Crystal	Symmetry	Case	experiment	Functional	Remark	Result
sulvanite-type copper tantalum telluride	-	-	-	PET-OMat-S (machine-learned potential)	-	V/N 27.1 Å³/atom
KScTe2	P-42_1m	-	-	LDA	-	E_form -1.08 eV atom⁻¹
SnCaF6	Fm-3m	-	-	PBEsol+D3(BJ)-ATM	-	lowest ω_opt(Γ) (< 0 if imaginary) -33.97 cm^-1; one-third of the trace of the high-frequency dielectric tensor 1.934; polarization-averaged long-wavelength refractive index 1.391; Δn (ne − no) 0.000
Al5Rh4Ta	P4/mmm	-	-	PBEsol	-	elastic constant C33 275.5 GPa; elastic constant C44 125.2 GPa; Poisson's ratio νH in the Hill approximation 0.278; polycrystalline longitudinal elastic wave velocity vl 6.195 km s⁻¹; polycrystalline shear wave velocity 3.436 km s⁻¹; Debye temperature derived from elastic moduli 475.4 K
Mo2VNb	Imm2	-	-	PET-OMAD-S (machine-learned potential)	-	bulk modulus 207 GPa
Mo3HfN4	Pm-3m	on the lattice of HfTi3N4	-	PBEsol+DMFT	-	theoretical Eg 0.00 eV
Ge5Si2C	Cmm2	-	-	AM05	-	V/N 19.0 Å³/atom
KAcSe2	R-3m	-1% biaxial strain in the (0001) plane	-	r2SCAN	without LO-TO splitting	highest optical phonon frequency at Γ 150 cm^-1
Cu3AsSe4	I-42m	+1.6% uniaxial strain along [001], other dimensions held	unstrained Cu3AsSe4 (I-42m): band gap = 0.88 eV (298 K)	HISS	doubtful	theoretical Eg 0.94 eV
EuMn2P2	P-3m1	on the lattice of EuMn2As2	-	SOGGA	-	density of states within about 0.2 eV of the Fermi energy 1.068 states/eV per atom; spin polarization around the Fermi energy 42.35 %; maximum atom-resolved spin moment 6.439 Bohr magnetons
SrSeF6	C2/m	-	-	PBEsol	-	static dielectric constant 8.5
ZrPtGe	F-43m	-	-	PBEsol	-	E_form -1.03 eV atom⁻¹
Cd3ZnO4	Pm	+3.6% shear strain between [001] and [010]	-	r2SCAN	-	elastic strain energy 1.118 meV per atom; τ 0.665 GPa
CuPtCaSi2	I-4m2	-	-	PBEsol	-	density of states within about 0.2 eV of the Fermi energy 0.448 states/eV per atom; arithmetic mean of the Voigt and Reuss shear moduli 51.91 GPa; Young's modulus (Voigt–Reuss–Hill average) 135.9 GPa; elastic constant C11 187.2 GPa; elastic constant C12 58.81 GPa; elastic constant C13 95.20 GPa
YScN2	P4mm	-	-	PET-OMat-S (machine-learned potential)	-	arithmetic mean of the Voigt and Reuss shear moduli 127.3 GPa; Young's modulus (Voigt–Reuss–Hill average) 304.3 GPa; elastic constant C11 341.5 GPa; elastic constant C12 73.53 GPa; elastic constant C13 85.53 GPa; elastic constant C33 325.4 GPa
AgAuNi2	Fm-3m	on the lattice of Ni2AuSn	-	LDA (VWN)	-	density of states within about 0.2 eV of the Fermi energy 1.597 states/eV per atom; average band velocity magnitude at EF 1.678 10⁵ m/s; spin polarization around the Fermi energy -45.87 %; maximum atom-resolved spin moment 0.215 Bohr magnetons
TiAg2	Cmcm	-	-	PBEsol	not the ground state	total magnetic moment per atom 0.18 μB per atom
Ta2C	P-31m	-	Ta2C (P-3m1): volume = 13.77 Å³/atom (293 K, diffraction)	HSE06	-	V/N 13.7 Å³/atom
CdHgSTe	R3m	-2.4% biaxial strain in the (10-10) plane	-	r2SCAN	-	V/N 29.6 Å³/atom
ScFr3F6	I4/m	-	-	r2SCAN	doubtful: two programs disagree under PBEsol	directional harmonic mean hole mass ⟨1/mh*⟩⁻¹ 3.522 m_0
niobium subcarbide	P-3m1	+0.8% biaxial strain in the (10-10) plane	-	AM05	-	V/N 14.0 Å³/atom
In3AuCo	P3m1	-	-	r2SCAN	-	V/N 19.5 Å³/atom
BZO	I4/mcm	+3% biaxial strain in the (001) plane	unstrained BaZrO3 (Pm-3m): volume = 14.73 Å³/atom (diffraction)	PET-OMat-S+D3(BJ) (machine-learned potential)	-	V/N 15.6 Å³/atom
GaPdV2	P4/mmm	-	-	PBEsol	-	density of states within about 0.2 eV of the Fermi energy 0.928 states/eV per atom; average band velocity magnitude at EF 3.331 10⁵ m/s; elastic constant C11 208.8 GPa; elastic constant C12 220.0 GPa; elastic constant C13 144.7 GPa; elastic constant C33 284.2 GPa